PET-OMat-S (machine-learned potential) gives C15 HfZn2 (space group Fd-3m) (-0.8% biaxial strain in the (001) plane) a volume of 16.4 Å³ per atom. As measured, unstrained HfZn2 (Fd-3m) has a volume of 16.34 Å³/atom (diffraction). GW (G₀W₀@PBE) predicts that cubic boron nitride (space group F-43m, cubic) (-1.5% strain applied along the [110] axis) has a theoretical smallest direct gap of 10.81 eV. In the lab, BN (hexagonal (layered), P63/mmc) shows a smallest direct gap of 6.42 eV (film, 300 K, photocurrent excitation spectroscopy). r2SCAN+rVV10 predicts that trigonal ScInAlN3 (space group P3m1, trigonal) (at the lattice parameters of ScInGaN3) has a theoretical smallest direct gap of 2.776 eV. LDA gives H-phase Ti2CS a theoretical band gap of 0.00 eV. As measured, Ti2CS (P63/mmc) has a band gap of 0 eV (MAX phase, a metal, no gap).